First-principles data

DFT-PBE gives ordered Ge<sub>0.5</sub>Si<sub>0.5</sub>C (P-4m2) a lattice parameter a of 3.177 angstrom, a c of 4.486 angstrom, a density of 4.574 g/cm^3, a mean NN distance of 1.927 angstrom, a minimum distance from Si to its nearest neighbors of 1.908 angstrom and a largest Si–ligand distance in the first coordination shell of 1.908 angstrom.

DFT-PBEsol gives α-BLiO<sub>2</sub> (at 6 GPa) a lattice parameter a of 6.009 angstrom, a lattice parameter b of 4.323 angstrom, a c of 5.797 angstrom, a density of 2.589 g/cm^3, a mean NN distance of 1.485 angstrom and a minimum distance from B to its nearest neighbors of 1.329 angstrom. In the lab, BLiO2 (P21/c) at ambient pressure shows a density of 2.18 g/cm³. In the lab, BLiO2 (monoclinic, infinite BO2 chains, P21/c) shows a = 5.853, b = 4.346 Å (single crystal, P2_1/c setting, single-crystal XRD, on the paper's own axes).

DFT-PBE gives V6PtPd (P4/mmm) (-1% biaxial strain in the (001) plane) a lattice parameter a of 4.117 angstrom, a c of 6.531 angstrom, a density of 9.107 g/cm^3, a mean NN distance of 2.627 angstrom, a minimum distance from Pd to its nearest neighbors of 2.629 angstrom and a largest Pd–ligand distance in the first coordination shell of 3.265 angstrom.

DFT-PBEsol gives AuCu<sub>2</sub> (I4/mmm) (+0.5% uniaxial strain along [110]) a lattice parameter a of 3.056 angstrom, a c of 8.542 angstrom, a density of 13.49 g/cm^3, a mean NN distance of 2.536 angstrom, a minimum distance from Cu to its nearest neighbors of 2.485 angstrom and a largest Cu–ligand distance in the first coordination shell of 3.056 angstrom.

DFT-PBEsol gives ordered GaAs<sub>0.875</sub>P<sub>0.125</sub> (P3m1) (-1.6% biaxial strain in the (0001) plane) a lattice parameter a of 3.906 angstrom, a c of 26.32 angstrom, a density of 5.316 g/cm^3, a mean NN distance of 2.406 angstrom, a minimum distance from Ga to its nearest neighbors of 2.365 angstrom and a largest Ga–ligand distance in the first coordination shell of 2.455 angstrom.

DFT-PBEsol gives In3Ga2P4As (R3m) a lattice parameter a of 4.064 angstrom, a c of 49.86 angstrom, a density of 4.768 g/cm^3, a mean NN distance of 2.439 angstrom, a minimum distance from As to its nearest neighbors of 2.477 angstrom and a largest As–ligand distance in the first coordination shell of 2.630 angstrom.

DFT (LDA) gives GeO<sub>2</sub> (P6<sub>2</sub>22) (at 6 GPa) a lattice parameter a of 5.119 angstrom and a density of 3.877 g/cm^3. In the lab, GeO2 (phase not stated) at ambient pressure shows a density of 4.28 g/cm³.

DFT-PBEsol predicts that ordered Ti<sub>0.5</sub>Zr<sub>0.5</sub>Mo<sub>2</sub> (F-43m) (at 10 GPa) has a lattice parameter a of 7.327 angstrom, a density of 8.828 g/cm^3, a mean NN distance of 2.738 angstrom and an average distance from the Ti site to its 16 nearest neighbors of 3.071 angstrom.